Within HSEsol, CaPtSi [P213] is found to have a calculated bandgap of 0.00 eV. The (100) surface of Ga2BN2P [Imm2] (6.4 Å film) was studied in DFT-PBEsol, where its calculated bandgap equals 1.71 eV. Au6SiSr (10-10) [R-3m] (7.7 Å slab) was studied in DFT-PBEsol, where its calculated bandgap equals 0.00 eV. CoFe4Pt3 [I4/mmm] was studied in PBEsol+DMFT, where its calculated bandgap equals 0.00 eV. Within vdW-DF-cx, the (11-20) surface of Ag3Cu [R-3m] (4.2 Å film) is found to have a calculated bandgap of 0.00 eV. NaTeAsO5 [P-1] was studied in DFT-HSE06, where its calculated bandgap equals 4.63 eV. Sn3SiSeO7 [C2] was studied in SCAN+rVV10, where its calculated bandgap equals 1.10 eV. Cs3O2S2V (100) [Imm2] (9.8 Å slab) was studied in DFT-HSE06, where its calculated bandgap equals 2.97 eV. IrRh2Zn (100) [I-4m2] (5.7 Å slab) was studied in rVV10, where its calculated bandgap equals 0.00 eV. Within HSE12s, a sheet of WO2Cl2 [Cc] (2 layers) is found to have a calculated bandgap of 3.32 eV. Experiment gives bulk WO2Cl2 (Cc) a band gap of 2.8 eV (UV-vis diffuse reflectance). Within DFT-r2SCAN, AgGa2Rh2 (100) [P4/mbm] (14.2 Å slab) is found to have a calculated bandgap of 0.00 eV. Within DFT-HSE06, AlBiGeSr2 [P2_1/m] is found to have a calculated bandgap of 0.00 eV. Within DFT-HSE06, GaGeMg2 (010) [P2_1/m] (4.0 Å slab) is found to have a calculated bandgap of 0.19 eV. C3Nb2Zr (010) [Immm] (4.5 Å slab) was studied in DFT-PBEsol, where its calculated bandgap equals 0.00 eV. Within DFT-r2SCAN, CaGeZn (11-20) [P-6m2] (4.2 Å slab) is found to have a calculated bandgap of 0.00 eV. BaCaF4O3W [Cc] was studied in DFT-HSE06, where its calculated bandgap equals 4.98 eV.